When C16H20Te2 [P-1] is calculated with rVV10, the calculated smallest direct gap is 2.035 eV. When Na2La2SbCl5 [I4/mmm] (at 1 GPa) is calculated with HSE06+D3(BJ), the calculated smallest direct gap is 0.318 eV. When BiTaO4 [Pnna] is calculated with HSEsol, the calculated smallest direct gap is 4.358 eV and the median optical excitation energy is 7.381 eV. In experiments on BiTaO4 (P-1), the band gap is 3.06 eV (powder, UV-vis diffuse reflectance). When Mg2Cd2ZnSe5 [Imm2] is calculated with r2SCAN0, the calculated smallest direct gap is 3.346 eV and the median optical excitation energy is 7.583 eV. When BaSrYNbO6 [I-4] is calculated with hybrid DFT (HSE06), the calculated smallest direct gap is 4.827 eV. We ran DFT-PBEsol on Se [P3_121] and found that its calculated smallest direct gap is 0.418 eV. Experiment gives Se (P3121) a smallest direct gap of 1.95 eV (at an unstated temperature). We ran B3PW91 on BaCdBiF [P4/nmm] and found that its calculated smallest direct gap is 1.196 eV. When SrTaF7 [P2_1/m] is calculated with DFT-PBEsol, the calculated smallest direct gap is 5.673 eV.